Simulation summary

## Sr8Sb4OH2 (No. 139)
vdW-DF results
ΔE_f: -1.4 eV/atom

## InSc2YN4 (No. 160), +0.75% isotropic strain within the (0001) plane
PET-MAD-S 1.6 (machine-learned potential) results
average volume per atom: 13 Å³ per atom

## NiCoTe2 (No. 164), uniaxial strain ∥ [0001]: +1%
LDA results
electronic density of states near the Fermi level (within about 0.2 eV): 0.808 states/eV per atom
average band velocity magnitude at E_F: 3.294 10⁵ m/s

## Ti5HfN6 (No. 187)
MACE-MPA-0 (machine-learned potential) results
average volume per atom: 10 Å³ per atom

## GaAg2Ba (No. 166), +1.5% (0001) biaxial strain, out-of-plane dimension fixed
PBEsol results
electronic density of states near the Fermi level (within about 0.2 eV): 0.572 states/eV per atom
strain energy: 4.537 meV atom⁻¹
average of the two in-plane principal stresses (tension taken as positive): 1.861 GPa

## Sc2InAlO6 (R3)
LDA results
calculated E_g (direct): 3.689 eV

## Hf2YKSe6 (No. 38)
r²SCAN results
calculated E_g (direct): 1.252 eV

## WTeSe, sheet, on the lattice of WTeS
HSE06 results
conduction band minimum below the vacuum level: 3.3 eV

## t-zirconium(IV) oxide, +2.4% isotropic strain within the (001) plane
PBE results
softest optical mode frequency at q = 0 (negative if unstable): -45.42 cm⁻¹
mean high-frequency relative permittivity: 5.546
n_∞ (orientational average): 2.355
linear birefringence (e-ray index minus o-ray index): -0.218
experimental value: ZrO2 (tetragonal, P42/nmc): refractive index 2.05 (film, visible region, approximate); unstrained ZrO2 (phase not stated): size of the birefringence 0.07; unstrained ZrO2 (tetragonal, P42/nmc): electronic permittivity 4.9 (average over directions)

## Sc2Se3 (scandium sesquiselenide) (No. 62), +2% isotropic strain within the (100) plane
r²SCAN results
lattice constant a: 10.44 Å
cell length b: 3.862 Å
lattice parameter c: 10.85 Å
volumetric mass density: 4.967 g/cm³
average nearest-neighbor distance: 2.764 Å
distance from scandium to the closest atom in its first coordination shell: 2.737 Å
experimental value: unstrained Sc2Se3 (Sc2S3 type, orthorhombic, Fddd): density 4.55 g/cm³ (298 K)

## VMoO5 (vanadyl molybdate) (No. 85), +2.4% (001) biaxial strain, out-of-plane dimension fixed
rev-vdW-DF2 results
electronic density of states near the Fermi level (within about 0.4 eV): 0.241 states/eV per atom
spin polarization near the Fermi level: 25.62 %
largest local magnetic moment (spin contribution): 0.606 μB
strain energy: 4.351 meV atom⁻¹
average of the two in-plane principal stresses (tension taken as positive): 3.191 GPa
experimental value: unstrained VMoO5 (P4/n): ordered moment 0.41 μB (for V, 2 K, neutron powder diffraction)

## Ni4HCl (No. 10)
PBE results
avg. 1NN shell distance (Ni site): 2.352 Å

## Gd3InN (Pm-3m)
PET-OMat-S (machine-learned potential) results
ΔE_f: -1.0 eV/atom

## Ru3O4 (No. 227)
LDA results
remark: doubtful: it includes the strain energy of another functional's geometry
ΔE_f: -0.7 eV/atom

## Al3Ir2Ti (No. 164)
MACE-MPA-0 (machine-learned potential) results
bulk modulus B_0: 145 GPa

## Ti3Ta4C7 (No. 8), -2% isotropic strain within the (001) plane
PBEsol results
average volume per atom: 10 Å³ per atom

## NbTaTiN3 (No. 44), under +2.4% shear between [010] and [100]
PBE results
calculated bandgap energy: 0.0 eV

## PdCoMn2 (No. 123)
LDA results
total magnetic moment per atom: 2.3 μB/atom

## rock-salt lanthanum monosulphide (No. 225)
PBE results
volumetric mass density: 5.591 g/cm³
average nearest-neighbor distance: 2.939 Å
lattice constant a: 5.878 Å
mean bond length between the S site and its 6 nearest neighbours: 2.939 Å
experimental value: density 5.61 g/cm³ (cubic, 298 K), a = 5.852 Å (fcc)

## ZrScC2 (No. 166)
PBEsol results
average volume per atom: 13 Å³ per atom

## K2Hg3Ge2Se8 (C2), on the lattice of K2Hg3Ge2S8
PBE+D3(BJ) results
calculated bandgap energy: 0.9 eV

## ordered Sn0.2Si0.8C (No. 119)
PBEsol+D3 results
calculated E_g (direct): 1.097 eV

## SnCdCu2O4 (No. 12), +2% isotropic strain within the (001) plane
PBEsol results
strain energy: 7.194 meV atom⁻¹
average of the two in-plane principal stresses (tension taken as positive): 4.264 GPa

## CdGeTeSe (No. 187)
vdW-DF-C09 results
calculated bandgap energy: 0.0 eV

## ZrCoP2 (No. 129)
PBE results
average volume per atom: 14 Å³ per atom

## Mg4As2O9 (P-3c1), P-3c1 order with 67% unlike pairs
MACE-MPA-0 (machine-learned potential) results
ΔE_f: -2.1 eV/atom

## Al3P2As (P3m1)
PBE results
average volume per atom: 22 Å³ per atom

## Mn2SeTe (P3m1)
PBE results
remark: not the ground state
average volume per atom: 29 Å³ per atom

## FeW (No. 65), uniaxial strain ∥ [001]: +1%
revPBE results
calculated bandgap energy: 0.0 eV

## Ta2NbC3 (P-3m1), at 1.5 GPa
PBE results
average volume per atom: 11 Å³ per atom

## ZnPbSSe (No. 156)
PET-MAD-S 1.6 (machine-learned potential) results
ΔE_f: -0.6 eV/atom

## ordered ZrTa1.5Nb0.5N3 (No. 187)
PBEsol results
calculated bandgap energy: 0.0 eV